Simulation summary

At the vdW-DF2 level, Ca2PdSe [R-3m] shows a calculated smallest direct gap of 0.721 eV.

At the SG4 level, cubic perovskite CsYbCl3 (under uniaxial strain of +1.6% in the [110] direction) (remark: 4f levels left out) shows an energy relative to the unstrained cell of 0.765 meV/atom and a uniaxial stress, positive in tension of 0.553 GPa.

In experiments on BP (F-43m), the smallest direct gap is 4.25 eV (film, photo- and electroreflectance). At the PBE0 level, zinc-blende BP [F-43m] (+2% axial strain along [110] at fixed cross-section) shows a calculated smallest direct gap of 4.818 eV, an energy relative to the unstrained cell of 5.686 meV/atom and a uniaxial stress, positive in tension of 8.039 GPa.

According to HSE06, Bi2GaO4F [C2/m] has a calculated smallest direct gap of 3.439 eV.

In the lab, unstrained CuAlTe2 (I-42d) shows a band gap of 2.06 eV. At the PBEsol level, CuAlTe2 [I-42d] (-1.5% biaxial strain parallel to (100)) shows a calculated smallest direct gap of 1.186 eV.

At the HSE06 level, MoF3 [R-3c] (remark: not the ground state) shows an energy of formation of -2.54 eV per atom.

According to HSE06, Y2OH4 [R-3m] (remark: without LO-TO splitting) has a top optical phonon of 1509 cm⁻¹.

At the PET-MAD-S 1.6 (machine-learned potential) level, Li4AuCl3 [Pm-3m] shows a lowest optical phonon at the zone centre (negative if imaginary) of 43.62 cm⁻¹.

At the LDA level, cubic CaSiO3 perovskite [Pm-3m] (remark: without LO-TO splitting) shows a top optical phonon of 762 cm⁻¹.

According to PBEsol+SOC, CaFe2S4 [I4/m] has a net moment of 0.00 μB per atom.

According to TASK, C2INO [P-1] has a calculated smallest direct gap of 2.979 eV.

According to PBEsol, Sb4AlNAs4 [I-4] (under uniaxial strain of -0.5% in the [110] direction) has a volume of 23.6 Å³ per atom.

According to HSEsol, ZrTiAgIn [P4mm] has a density of states within about 0.2 eV of the Fermi level of 0.757 states/eV per atom and a mean Fermi velocity of 3.247 10⁵ m/s.

According to HSE06, MgScAgNi [F-43m] has a volume of 17.1 Å³ per atom.

At the AM05 level, ordered Ta2W0.5Mo0.5Ru [Amm2] shows a calculated band gap of 0.00 eV.

According to WC, NaAgFeBr4 [P2/m] has a calculated band gap of 0.00 eV.

At the rVV10 level, GeSn2S6 [R-3] shows a volume of 22.5 Å³ per atom.

At the PBEsol level, Pb4CdSe2Te3 [R3m] shows an energy of formation of -0.41 eV per atom.

At the HSE06 level, tetragonal perovskite BaPbO3 (-1% biaxial strain parallel to (100)) shows a calculated smallest direct gap of 0.380 eV.

According to optB88-vdW, ordered PbS0.6Se0.4 [R-3m] has a lowest optical phonon at the zone centre (negative if imaginary) of 24.09 cm⁻¹.

According to r²SCAN, ZrMo4VN6 [R3] has a density of 8.381 g/cm³, a mean distance to the nearest neighbour of 2.132 Å, a lattice constant a of 5.047 Å, a lattice constant c of 16.44 Å and a mean distance from the Mo site to its 6 nearest neighbours of 2.161 Å.

According to r²SCAN, In3BN2P2 [P3m1] has an energy of formation of -0.03 eV per atom.

According to MACE-MPA-0 (machine-learned potential), Pb3MgS4 [Amm2] has a volume of 26.5 Å³ per atom.

According to PET-MAD-S 1.6 (machine-learned potential), Ti2ZnGa3 [R-3m] has a shear modulus (Hill average) of 73.06 GPa, a Young's modulus (Hill average) of 177.3 GPa, an elastic constant C11 of 192.0 GPa, an elastic constant C12 of 53.60 GPa, an elastic constant C13 of 54.34 GPa and an elastic constant C33 of 223.0 GPa.